Computed values

* Zn2SnGeO6 (R3), Al substituting for Zn (site 2 of 2), 1 in 8: r2SCAN lattice constant a 5.139 Å, lattice constant c 13.75 Å, mean distance from the doped site to its 3 nearest neighbours 1.879 Å, change in volume per atom 0.731 %
* Mo8P5 (Pm), As substituting for P (site 3 of 5), 1 in 10: r2SCAN lattice constant a 6.559 Å, lattice constant b 3.230 Å, lattice constant c 9.411 Å, mean distance from the doped site to its 7 nearest neighbours 2.549 Å, change in volume per atom 1.038 %
* Ta3Sn (Pm-3n), Bi substituting for Sn, 12.5% Bi: r2SCAN lattice constant a 5.300 Å, mean distance from the doped site to its 12 nearest neighbours 2.995 Å, change in volume per atom 0.307 %
* Y2HfP3 (yttrium hafnium phosphide) (No. 164): PBEsol lattice constant a 3.841 Å, lattice constant c 9.489 Å
* CsKSe (cesium potassium selenide) (No. 129): r2SCAN lattice constant a 5.293 Å, lattice constant c 8.578 Å, density 3.468 g/cm³, mean distance to the nearest neighbour 3.370 Å, mean distance from Se to its 9 nearest neighbours 3.592 Å
* Cu2GeS3 (Imm2), O substituting for S (next to 2 Cu and 2 Ge), 1 in 15: r2SCAN lattice constant a 3.715 Å, lattice constant b 11.13 Å, lattice constant c 5.293 Å, mean distance from the doped site to its 4 nearest neighbours 2.516 Å, change in volume per atom -0.300 %
* Ta2AuAl intermetallic (No. 71): r2SCAN lattice constant a 3.902 Å, lattice constant b 3.919 Å, lattice constant c 8.767 Å
* ZrTi3Nb3 (P21/m): r2SCAN lattice constant a 7.262 Å, lattice constant b 4.775 Å, lattice constant c 8.109 Å, density 6.634 g/cm³, mean distance to the nearest neighbour 2.716 Å, β of the conventional cell 113.9 °
* 6R-tantalum disulfide: r²SCAN+D3(BJ) lattice constant a 3.341 Å, lattice constant c 35.77 Å; vs measured: a = 3.34 Å (6R)
* ZrNiSi (zirconium nickel silicide) (No. 62): r2SCAN lattice constant a 6.467 Å, lattice constant b 3.799 Å, lattice constant c 7.252 Å; vs measured: a = 6.47, b = 3.815, c = 7.263 Å (quoted from experiment, on the paper's own axes)
* Zn3MgSe3Te (No. 156), Bi on the Te site (Bi(Te)), 1 of 4 replaced: r2SCAN lattice constant a 4.120 Å, lattice constant c 13.69 Å, mean distance from the doped site to its 4 nearest neighbours 2.644 Å, change in volume per atom 0.251 %
* Cr (chromium) (No. 229): r2SCAN lattice constant a 2.829 Å; vs measured: a = 2.884 Å (α cI2)
* inverse Heusler AlCoMn2 (No. 216), Zr on the Al site (Zr(Al)), 1 of 8 replaced: PBEsol (remark: doubtful) lattice constant a 5.688 Å, mean distance from the doped site to its 8 nearest neighbours 2.507 Å, change in volume per atom 2.252 %
* CrB-type YSi (Cmcm), In substituting for Si, 1 in 16: r2SCAN lattice constant a 4.304 Å, lattice constant b 10.63 Å, lattice constant c 3.871 Å, mean distance from the doped site to its 2 nearest neighbours 2.665 Å, change in volume per atom 1.859 %
* K3VO8 (potassium vanadium oxide) (No. 121), Ta on the vanadium site (Ta(V)), 1 of 4 replaced: r2SCAN lattice constant a 6.733 Å, lattice constant c 7.638 Å, mean distance from the doped site to its 8 nearest neighbours 2.024 Å, change in volume per atom 1.500 %
* Ti3Sn intermetallic (No. 221), Al on the Sn site (Al(Sn)), 1 of 8 replaced: r2SCAN lattice constant a 4.141 Å, mean distance from the doped site to its 12 nearest neighbours 2.867 Å, change in volume per atom -0.989 %
* PtAg intermetallic, slab model of the (10-11) surface, approximately 9 Å in thickness, {20-21}-oriented with respect to the parent hexagonal axes: PBEsol lattice constant a 2.766 Å, lattice constant b 19.51 Å, mean distance to the nearest neighbour 2.706 Å, height between the outermost atoms 9.100 Å
* Sr4Mg3 (Cmmm): r2SCAN lattice constant a 6.731 Å, lattice constant b 11.66 Å, lattice constant c 7.131 Å
* Hf4CuSi (P4/mcc), Zr substituting for Hf, 1 in 16: r2SCAN lattice constant a 6.560 Å, lattice constant c 5.179 Å, mean distance from the doped site to its 15 nearest neighbours 3.176 Å, change in volume per atom 0.268 %
* LiMoS2 (P-1), Cl substituting for S (site 3 of 4), 1 in 24: r2SCAN lattice constant a 6.275 Å, lattice constant b 6.634 Å, lattice constant c 6.790 Å, mean distance from the doped site to its 6 nearest neighbours 2.608 Å, change in volume per atom 0.270 %
* B6PAs3Sb2 (No. 156): r2SCAN lattice constant a 3.473 Å, lattice constant c 17.00 Å
* Ba6PtSb2 (P31m): r2SCAN lattice constant a 9.149 Å, lattice constant c 4.959 Å
* full-Heusler GaCo2Fe, Zr on the Ga site (Zr(Ga)), 1 of 8 replaced: PBEsol lattice constant a 5.681 Å, mean distance from the doped site to its 8 nearest neighbours 2.513 Å, change in volume per atom 2.359 %
* TiFe4In (F-43m): r2SCAN (remark: doubtful) lattice constant a 6.912 Å
* wurtzite-stannite Cu2MgSiS4, Ca on the Mg site (Ca(Mg)), 1 of 4 replaced: r2SCAN lattice constant a 7.704 Å, lattice constant b 6.382 Å, lattice constant c 6.170 Å, mean distance from the doped site to its 4 nearest neighbours 2.691 Å, change in volume per atom 1.745 %
* rocksalt tin monoselenide, P on the Sn site (P(Sn)), 1 of 16 replaced: r2SCAN lattice constant a 6.052 Å, mean distance from the doped site to its 6 nearest neighbours 2.976 Å, change in volume per atom 1.450 %
* IrAl3 intermetallic (No. 194): PBEsol lattice constant a 4.268 Å, lattice constant c 7.736 Å; vs measured: c = 7.756 Å (Na3As type)
* GaB5P6 (No. 1): r2SCAN lattice constant a 3.281 Å, lattice constant b 5.484 Å, lattice constant c 8.791 Å
* γ-Sr2GeSe4, P on the Se site (P(Se)) (3-fold site), 1 of 16 replaced: HSE06 lattice constant a 10.34 Å, lattice constant b 10.67 Å, lattice constant c 7.477 Å, mean distance from the doped site to its nearest neighbour 2.294 Å, change in volume per atom -0.401 %
* La3Pt3P2 (lanthanum platinum phosphide) (No. 63): r2SCAN lattice constant a 4.162 Å, lattice constant b 11.16 Å, lattice constant c 15.62 Å, density 9.737 g/cm³, mean distance to the nearest neighbour 2.695 Å, shortest distance between two atoms 2.402 Å
* ordered Zr0.75Hf0.25O2 (No. 25), N on the O site (N(O)) (site 1 of 6), x_N = 12.5%: r2SCAN lattice constant a 3.442 Å, lattice constant b 7.719 Å, lattice constant c 5.175 Å, mean distance from the doped site to its 2 nearest neighbours 2.140 Å, change in volume per atom 2.158 %
* YAuSi (P63/mmc): r2SCAN lattice constant a 4.251 Å, lattice constant c 7.927 Å